DFT results

| compound | space group | system | theory | volume [Å³/atom] | experiment |
|---|---|---|---|---|---|
| Cs2NaAuO | P4/mmm | - | HSE06 hybrid DFT | 33 | - |
| BiO8V2Y | I-4m2 | - | DFT (PBEsol) | 14 | - |
| VW2 | I4/mmm | - | DFT (PBEsol) | 15 | - |
| CoHf2V3 | R-3m | -2% uniaxial strain along [11-20] | r2SCAN meta-GGA | 15 | - |
| antiperovskite Ba3OSn | Pm-3m | - | MS0 | 33 | volume 32.34 Å³/atom (diffraction) |
| Ga2Ni4YZr | P-6m2 | - | vdW-DF3-opt2 | 15 | - |
| Al6As2P3Sb | Pmm2 | - | r2SCAN meta-GGA | 23 | - |
| Al2RhTi | P-6m2 | - | WC | 15 | - |
| AsILi6O5 | F-43m | - | WC | 12 | - |
| Bi6Ca4O13 | Amm2 | at 15 GPa | r2SCAN meta-GGA | 14 | - |
| Rh5Cd | P4/mmm | - | HSEsol | 14 | - |
| Ti5Si | Cmmm | - | r2SCAN meta-GGA | 16 | - |